At the PET-OMat-S (machine-learned potential) level, ZnAl2ZrN4 (space group Pm) (remark: without LO-TO splitting) shows an ω_max(Γ) of 738 cm⁻¹.
At the DFT (PBEsol) level, TaNb3As2P2 (space group Cm) (+1% biaxial strain in the (001) plane) shows an average volume per atom of 16.5 Å3/atom.
At the DFT (PBEsol) level, C15 ScAl2 (space group Fd-3m) (at 10 GPa) shows a N(E) within ~0.2 eV of E_F of 0.596 states/eV per atom.
According to HSE06@PBE, CsYCdSe3 (space group Cmcm) ([010], [001] shear strain component = +1.2%) has a calculated band gap of 3.07 eV. Experiment gives CsYCdSe3 (Cmcm) an optical gap of 2.54 eV (for light along the 11.1 Å axis, at an unstated temperature, by optical absorption, on a single crystal).